DFT results

formula  space group  case  method  remark  cell volume per atom [A^3/atom]  experiment
C20H20S2  P-1  at 1 GPa  rVV10  -  8.7  C20H20S2 (P-1) at ambient pressure: volume = 10.03 Å³/atom (300 K, diffraction)
FeH6Tl  R-3  -  MS0  not the ground state  9.6  -
chalcopyrite zinc tin antimonide  -  +3% uniaxial deformation along [100]  PET-OMat-S (machine-learned potential)  -  33.1  -
Hf5WZn2  I4/mmm  -  DFT (r2SCAN)  -  19.1  -
Al3FeRu4  P4/mmm  -2.25% uniaxial deformation along [001]  PET-OMat-S (machine-learned potential)  -  13.2  -
B1 rubidium hydride  -  -  WC  -  26.3  volume = 27.35 Å³/atom (298 K, diffraction)
BiCuSr  P-6m2  -  hybrid DFT (HSE06)  -  28.4  -
Au7Ni3  C2/m  -  N12  -  15.3  -
Sc4Ag2ZnAl  R-3m  -  DFT (PBEsol)  -  19.1  -
PdTa6W  I4/mmm  -  SevenNet-0 (machine-learned potential)  -  17.6  -
Hf3P4Ti  P-6m2  0% unlike-species pairs, P-6m2 ordering  DFT (r2SCAN)  -  17.3  -
MgO3Sn2  Pmn21  biaxial ε∥ = +1%, (001) plane  DFT (r2SCAN)  -  19.4  -